rhombohedral PdPt₂Te₆ (R3̄, No. 148) by PET-OMAD-S (machine-learned potential) → S-wave velocity of the polycrystalline material 1.776 km s⁻¹, Debye temperature from elastic wave velocities 205.2 K
hexagonal Ba₂AuCuP₂ (P6̄m2, No. 187) by HSE06 → calculated E_gap 0.0 eV
trigonal silver hexafluorotitanate (P3̄1m, No. 162) by HSE06 → E_form -2.5 eV per atom
orthorhombic silver aluminum ditelluride (Pmn2₁, No. 31), +1.6% biaxial strain in the (100) plane by r²SCAN+SOC → cell volume per atom 32 Å³ per atom; vs experiment: unstrained AgAlTe2 (I-42d): volume = 29.31 Å³/atom (diffraction)
tetragonal InB₃P₂Sb₂ (P4̄m2, No. 115) by PBEsol → Debye temperature from elastic wave velocities 445.3 K
tetragonal AuAlS₂ (I4/mcm, No. 140) by r2SCAN → lowest optical phonon frequency at Γ (imaginary shown as negative) -234.8 1/cm
tetragonal TiCu₃S₄ (I4̄2m, No. 121) by PET-MAD-S 1.6 (machine-learned potential) → K0 86 GPa
CaSnO3 (R-3), -1% uniaxial strain along [11-20] by MACE-MPA-0 (machine-learned potential) (remark: without LO-TO splitting) → highest Γ-point phonon frequency 585 1/cm